Simulation summary

We ran MACE-MPA-0 (machine-learned potential) on InGaO3 [R3c] and found that its mean atomic volume is 11.4 Å³/atom. As measured, InGaO3 (P63/mmc) has a volume of 11.42 Å³/atom (diffraction).

We ran GGA-PBEsol on GeSi₃C₃Sn [C2] and found that its mean atomic volume is 13.8 Å³/atom.

We ran PBE+D3(BJ) on BiInSb2Te6 [Cm] (+2% uniaxial strain along [010]) and found that its mean atomic volume is 31.9 Å³/atom.

We ran r²SCAN on cubic InN and found that its mean atomic volume is 15.6 Å³/atom. As measured, InN (P63mc) has a volume of 15.39 Å³/atom (diffraction).

When intermetallic TiMoAl₄ [Amm2] is calculated with PW91, the mean atomic volume is 15.8 Å³/atom.

When CV₂ [P3̄m1] ((0001) in-plane biaxial strain of +2.25%) is calculated with GFN1-xTB (tight binding), the mean atomic volume is 11.1 Å³/atom. In experiments on unstrained CV2 (Pbcn), the volume is 10.99 Å³/atom (diffraction).

We ran LDA on PtS₂ (platinum sulfide) [P3̄m1] ((0001) in-plane biaxial strain of +1%) and found that its mean atomic volume is 16.6 Å³/atom. Measurements on unstrained PtS2 (P-3m1) find a volume of 18.26 Å³/atom (diffraction).

We ran PET-MAD-S 1.6 (machine-learned potential) on In₂Ag₂SSe₃ [C2] (-0.75% uniaxial strain parallel to [100]) and found that its mean atomic volume is 26.8 Å³/atom.

We ran optB88-vdW on GeBiSbTe₄ [R3m] and found that its mean atomic volume is 33.1 Å³/atom.

We ran LDA on SnMgTe₂ (tin magnesium telluride) [P6̄m2] and found that its mean atomic volume is 37.6 Å³/atom.

When alpha-CsCl is calculated with LDA, the mean atomic volume is 31.1 Å³/atom. When it is measured, the volume is 35.04 Å³/atom (diffraction).

We ran GGA-PBE on AlGaAsSb [R3m] ((0001) in-plane biaxial strain of -2%) and found that its mean atomic volume is 26.2 Å³/atom.

When Cd₄S₂SeTe [P3m1] (ordered P3m1 structure with 10% unlike-atom pairs) is calculated with MACE-MPA-0 (machine-learned potential), the mean atomic volume is 29.7 Å³/atom.

When La₂GaAlO₆ (lanthanum gallium aluminum oxide) [P4/mmm] (external pressure of 5 GPa) is calculated with GGA-PBEsol, the mean atomic volume is 10.9 Å³/atom.

We ran EAM (force field) on intermetallic Ti₄CoNiCu₂ [P4mm] and found that its mean atomic volume is 14.5 Å³/atom.

We ran GFN1-xTB (tight binding) on Si₂CGe [P4̄m2] and found that its mean atomic volume is 16.3 Å³/atom.

When Sc₂AlN₃ (scandium aluminum nitride) [I4/mmm] (+1% uniaxial strain parallel to [110]) is calculated with SevenNet-0+D3(BJ) (machine-learned potential), the mean atomic volume is 10.4 Å³/atom.

We ran r²SCAN on WPb₃O₅BrCl [Cmcm] ((010) in-plane biaxial strain of -3%) and found that its mean atomic volume is 18.8 Å³/atom.

We ran r2SCAN+rVV10 on ZnSiN₂ [P6̄m2] and found that its mean atomic volume is 11.4 Å³/atom.

We ran GGA-PBEsol on Hf3Ta [Pmm2] and found that its mean atomic volume is 20.5 Å³/atom.

We ran GGA-PBEsol on NaNO₂ [Imm2] (+0.8% uniaxial strain parallel to [001]) and found that its mean atomic volume is 13.3 Å³/atom. Experimentally, unstrained NaNO2 (Imm2) has a volume of 13.00 Å³/atom (30 K, diffraction).

We ran revPBE on InCuO (indium copper oxide) [Aem2] and found that its mean atomic volume is 18.5 Å³/atom.

When antifluorite Li₂Te (external pressure of 1 GPa) is calculated with GGA-PBEsol, the mean atomic volume is 21.4 Å³/atom. Experiment gives Li2Te (Fm-3m) at ambient pressure a volume of 22.93 Å³/atom (diffraction).

We ran SevenNet-0 (machine-learned potential) on Lu₂YAlO₆ (lutetium yttrium aluminum oxide) [I4/m] and found that its mean atomic volume is 12.1 Å³/atom.

When AgAu2Sn [Pmm2] is calculated with MACE-MPA-0 (machine-learned potential), the mean atomic volume is 19.6 Å³/atom.

We ran EAM (force field) on intermetallic WMo₂ [C2/m] ((001) in-plane biaxial strain of +1%) and found that its mean atomic volume is 16.0 Å³/atom.

We ran SevenNet-l3i5+D3(BJ) (machine-learned potential) on Ru₂GeSi [P2₁] ((001) in-plane biaxial strain of -3%) and found that its mean atomic volume is 13.4 Å³/atom.

When Na₂AgI₃ (sodium silver iodide) [P3̄m1] is calculated with r²SCAN, the mean atomic volume is 31.8 Å³/atom.

When In₈TeSSe₆ [Cm] ((100) in-plane biaxial strain of -1.6%) is calculated with PBE+D3(BJ), the mean atomic volume is 29.1 Å³/atom.

When intermetallic Ni₃Ga₂Sn₂ [Cm] (+2% uniaxial strain parallel to [100]) is calculated with MACE-MPA-0 (machine-learned potential), the mean atomic volume is 16.6 Å³/atom.

When Sc₂BiAlO₆ (scandium bismuth aluminum oxide) [R3] (+2% uniaxial strain parallel to [0001]) is calculated with GGA-PBEsol, the mean atomic volume is 11.9 Å³/atom.

When Ba₃SrNb₂O₉ (barium strontium niobium oxide) [P3̄m1] (+2% uniaxial strain parallel to [0001]) is calculated with PET-MAD-S 1.6 (machine-learned potential), the mean atomic volume is 15.8 Å³/atom. Experiment gives unstrained Ba3SrNb2O9 (P63/mmc) a volume of 16.33 Å³/atom (diffraction).